Calculated properties

MgCd₃O₄ in Cm, no. 8 by PET-MAD-S 1.6 (machine-learned potential) → volume 15.0 A^3/atom
Al2SeS in P63mc by optB88-vdW → volume 23.7 A^3/atom
MnFe₂ in P3̄m1, no. 164 by MEAM (force field) → volume 11.9 A^3/atom
Y₂ScAlN₄ in I4/mmm, no. 139 by PBE → volume 12.7 A^3/atom
Ga₂AlPAs₂ in Imm2, no. 44 by PET-OMat-S (machine-learned potential) → volume 22.7 A^3/atom
Zn₁₀S₆TeSe₃ in P1, no. 1 by PET-OMat-S+D3(BJ) (machine-learned potential) → volume 21.2 A^3/atom
BaSrHf2O6 in P4/mmm by r2SCAN → volume 14.1 A^3/atom
L12 LaPb₃ in Pm3̄m, no. 221 by rSCAN → volume 30.2 A^3/atom [experiment: volume 29.52 Å³/atom (diffraction)]
AlInGa₄Se₃S₃ in Cm, no. 8 by PBE+D3(BJ) → volume 23.7 A^3/atom
In₅GaN₆ in P31m, no. 157 by PBEsol → volume 14.7 A^3/atom
HgZn₅S₄Se₂ in Cm, no. 8 by PBE → volume 22.3 A^3/atom
MgAl₄ in P1̄, no. 2 by PBEsol → volume 17.3 A^3/atom
In₂CTe in Cm, no. 8 by revPBE+D3(BJ) → volume 24.5 A^3/atom
CrSn2 in P6422 by SevenNet-0 (machine-learned potential) → volume 22.1 A^3/atom [experiment: CrSn2 (Fddd): volume 19.60 Å³/atom (diffraction)]
FeMn in Pm3̄m, no. 221 by PBEsol → volume 10.8 A^3/atom
CdAl2S2O2 in Imma by PBEsol → volume 14.2 A^3/atom
merenskyite (PdTe₂) by SevenNet-0 (machine-learned potential) → volume 25.6 A^3/atom [experiment: volume 23.90 Å³/atom (113 K, diffraction)]
Mo2SeTe3 in Pmn21 by vdW-DF-C09 → volume 24.0 A^3/atom
HfPtSSe₃ in Pm, no. 6 by LDA → volume 20.8 A^3/atom
Al₃NP₂ in Pm, no. 6 by r2SCAN → volume 16.5 A^3/atom
MgCdZn₂Te₄ in Cm, no. 8 by PBEsol → volume 30.8 A^3/atom
NaCl-type GdS by SevenNet-l3i5 (machine-learned potential) (remark: not the ground state) → volume 22.0 A^3/atom
BiVSe₄ in P2/m, no. 10 by PBE+D3(BJ) → volume 23.2 A^3/atom
ScCu₂GaO₄ in P3̄m1, no. 164 by r²SCAN+D3(BJ) → volume 11.7 A^3/atom